Computed values

1. Ba2P2O7 (No. 12): r2SCAN average electron effective mass 0.55 mₑ
2. tetragonal ZrO2, under 5 GPa pressure: PBEsol V/N 10.8 Å³/atom; vs lab value: ZrO2 (P42/nmc) at ambient pressure: volume = 11.13 Å³/atom (diffraction)
3. monoclinic ZnWO4, +1% uniaxial deformation along [010]: r2SCAN (remark: without LO-TO splitting) ω_max(Γ) 900 cm-1; vs lab value: unstrained ZnWO4 (P2/c): highest zone-centre phonon = 906.9 cm⁻¹ (Raman scattering)
4. BaMgTe2 (No. 160): PBEsol directionally averaged hole effective mass (harmonic mean) 0.262 mₑ, shear modulus (VRH average) 19.50 GPa, Young's modulus (Voigt–Reuss–Hill average) 50.09 GPa, C11 57.59 GPa, C12 29.05 GPa
5. IrBiP (No. 14): r2SCAN (remark: doubtful: the gap is so narrow that the bands may be inverted) average electron effective mass 0.23 mₑ
6. IrCu2Al (No. 139): r2SCAN mass density 11.25 g/cm3, average nearest-neighbor distance ⟨d_NN⟩ 2.551 Å, lattice constant a 3.608 Å, cell length c 7.853 Å, average nearest-neighbor distance at the 12-coordinate Ir site 2.628 Å
7. ScAlTa2O8 (No. 44): PBEsol B_0 218 GPa
8. Sc2O (P63mc), on the lattice of Sc2N: HSEsol density of states within about 0.2 eV of the Fermi energy 0.677 states/eV per atom
9. Cu2ZrSe3 (No. 12): r2SCAN V/N 21.2 Å³/atom
10. La4N2O3 (No. 12): LDA calculated smallest valence-to-conduction band gap at the same k-point 1.643 eV
11. Zn3Al (No. 12): PBEsol (remark: without LO-TO splitting) ω_max(Γ) 284 cm-1
12. BiGaF6 (No. 148), biaxial ε_∥ = +0.5%, (11-20) plane: PET-OMAD-S (machine-learned potential) (remark: without LO-TO splitting) ω_max(Γ) 575 cm-1
13. Ba3OTe2 (No. 164): PBEsol ΔH_f -1.86 eV per atom
14. In4Al2P3Sb3 (No. 156): PBEsol B_0 56 GPa
15. Y2SnS4 (No. 12): r2SCAN calculated band gap 1.19 eV
16. Ca2Pd3Ag (No. 166): HSE06 lowest zone-center optical phonon frequency (negative if imaginary) 47.96 cm-1
17. HfCrN (No. 129): OFR2 calculated band gap 0.00 eV
18. Zn2HgSnS4 (No. 25): HSE06 V/N 19.5 Å³/atom
19. TaMoAuPt (No. 47): PET-OMat-S (machine-learned potential) (remark: without LO-TO splitting) ω_max(Γ) 186 cm-1
20. CdHgSe2 (No. 8): r2SCAN lowest zone-center optical phonon frequency (negative if imaginary) 19.18 cm-1
21. ZnPbP2 (No. 122), biaxial ε_∥ = +1%, (001) plane: r2SCAN (remark: doubtful: the gap is so narrow that the bands may be crossed or inverted) calculated smallest valence-to-conduction band gap at the same k-point 0.056 eV
22. Mg3ZnO4 (P3m1): HSE06 calculated smallest valence-to-conduction band gap at the same k-point 3.744 eV
23. CaBePH (P3m1): PET-OMAD-S (machine-learned potential) ΔH_f -0.81 eV per atom
24. LiCu2PSe4 (No. 121): r²SCAN+D4+SOC V/N 20.9 Å³/atom